Simulation summary

Measurements on SrTiO3 (Pm-3m) find a density of 5.123 g/cm³ (298 K). According to PBEsol, SrTiO3 (space group Amm2) has a length of lattice vector a of 3.893 Å, a lattice parameter b of 5.513 Å, a unit-cell parameter c of 5.517 Å, a crystal density of 5.145 g/cm^3, a nearest-neighbor distance averaged over all atoms of 2.073 Å and a shortest Ti–neighbor distance in the first coordination shell of 1.906 Å.
According to rev-vdW-DF2, WReS4 (space group P-6m2, no. 187) (at 1.5 GPa) has a length of lattice vector a of 3.152 Å, a unit-cell parameter c of 12.02 Å, a crystal density of 7.999 g/cm^3 and a nearest-neighbor distance averaged over all atoms of 2.408 Å.
At the r2SCAN+rVV10 level, InB3N4 (space group Imm2, no. 44) (at 3 GPa) shows a length of lattice vector a of 2.674 Å, a lattice parameter b of 12.35 Å, a unit-cell parameter c of 5.086 Å, a crystal density of 4.020 g/cm^3, a nearest-neighbor distance averaged over all atoms of 1.519 Å and an avg. NN distance at the In site (3 neighbors) of 1.874 Å.
At the r2SCAN level, LiTi3O4 (space group Cmmm, no. 65) (at 15 GPa) shows a length of lattice vector a of 5.864 Å, a lattice parameter b of 8.079 Å, a unit-cell parameter c of 2.882 Å, a crystal density of 5.219 g/cm^3, a nearest-neighbor distance averaged over all atoms of 1.990 Å and a shortest O–neighbor distance in the first coordination shell of 1.917 Å.
In experiments on unstrained Cs2LiInCl6 (R-3m), a = 7.318, c = 36.24 Å (diffraction). At the r2SCAN level, Cs2LiInCl6 (space group R-3m, no. 166) ((0001) in-plane biaxial strain of -1.6%) shows a length of lattice vector a of 7.219 Å, a unit-cell parameter c of 36.57 Å, a crystal density of 3.624 g/cm^3, a nearest-neighbor distance averaged over all atoms of 2.745 Å, a shortest In–neighbor distance in the first coordination shell of 2.522 Å and a maximum first-shell In–neighbour separation r_max of 2.526 Å.
According to PBEsol, HZO (space group P21/m, no. 11) ((001) in-plane biaxial strain of -0.8%) has a length of lattice vector a of 5.112 Å, a lattice parameter b of 3.542 Å, a unit-cell parameter c of 7.183 Å, a crystal density of 8.522 g/cm^3, a nearest-neighbor distance averaged over all atoms of 2.065 Å and a shortest Zr–neighbor distance in the first coordination shell of 2.069 Å.
According to PBE, ZrMoSi4 (space group P2, no. 3) (uniaxially strained by +1.6% along [001]) has a length of lattice vector a of 4.799 Å, a lattice parameter b of 6.628 Å, a unit-cell parameter c of 8.589 Å, a crystal density of 5.462 g/cm^3, a nearest-neighbor distance averaged over all atoms of 2.578 Å and a shortest Zr–neighbor distance in the first coordination shell of 2.648 Å.
According to PBE+D3(BJ), NbWS2Se2 (space group P3m1, no. 156) has a length of lattice vector a of 3.286 Å, a unit-cell parameter c of 12.34 Å, a crystal density of 7.176 g/cm^3 and a nearest-neighbor distance averaged over all atoms of 2.478 Å.
According to r2SCAN+rVV10, GaBN2 (space group P3m1, no. 156) has a length of lattice vector a of 2.867 Å, a unit-cell parameter c of 7.150 Å, a crystal density of 3.542 g/cm^3 and a nearest-neighbor distance averaged over all atoms of 1.690 Å.
At the PBE level, Ru2CoAg (space group Pmmm) shows a length of lattice vector a of 2.654 Å, a crystal density of 10.82 g/cm^3 and a nearest-neighbor distance averaged over all atoms of 2.528 Å.
According to PBEsol, NbW2Mo2 (space group Fmm2, no. 42) ((001) in-plane biaxial strain of -0.75%) has a length of lattice vector a of 3.139 Å, a lattice parameter b of 4.443 Å, a unit-cell parameter c of 22.57 Å, a crystal density of 13.77 g/cm^3, a nearest-neighbor distance averaged over all atoms of 2.716 Å and a shortest W–neighbor distance in the first coordination shell of 2.713 Å.
According to PBE, Co2NiSi6 (space group P-3m1) (-1.2% uniaxial strain along [0001]) has a length of lattice vector a of 3.811 Å, a unit-cell parameter c of 9.257 Å, a crystal density of 4.920 g/cm^3, a nearest-neighbor distance averaged over all atoms of 2.300 Å, a shortest Si–neighbor distance in the first coordination shell of 2.276 Å and a maximum first-shell Si–neighbour separation r_max of 2.703 Å.
At the PBEsol level, Li4SnSiP4 (space group Amm2, no. 38) (at 12 GPa) shows a length of lattice vector a of 9.658 Å, a lattice parameter b of 3.044 Å, a unit-cell parameter c of 10.24 Å, a crystal density of 3.292 g/cm^3, a nearest-neighbor distance averaged over all atoms of 2.293 Å and a shortest Li–neighbor distance in the first coordination shell of 2.251 Å.
According to PBE, ZrTi2GeO8 (space group P2) (+3% uniaxial strain along [010]) has a length of lattice vector a of 5.347 Å, a lattice parameter b of 5.582 Å, a unit-cell parameter c of 5.624 Å, a crystal density of 4.355 g/cm^3, a nearest-neighbor distance averaged over all atoms of 1.948 Å and a shortest Zr–neighbor distance in the first coordination shell of 2.061 Å.
According to PBEsol, PbSiGe2 (space group R3m) has a length of lattice vector a of 4.162 Å, a unit-cell parameter c of 20.80 Å, a crystal density of 6.073 g/cm^3, a nearest-neighbor distance averaged over all atoms of 2.480 Å, a shortest Ge–neighbor distance in the first coordination shell of 2.383 Å and a maximum first-shell Ge–neighbour separation r_max of 2.735 Å.
At the PBE+D3(BJ) level, SnHf2MoS8 (space group P3m1, no. 156) shows a length of lattice vector a of 3.528 Å, a unit-cell parameter c of 22.86 Å, a crystal density of 5.582 g/cm^3 and a nearest-neighbor distance averaged over all atoms of 2.515 Å.